DFT results

Ag2CO3 (P21/m) | DFT-r2SCAN | volume: 12.5 A^3/atom [observed: volume 12.57 Å³/atom (diffraction)]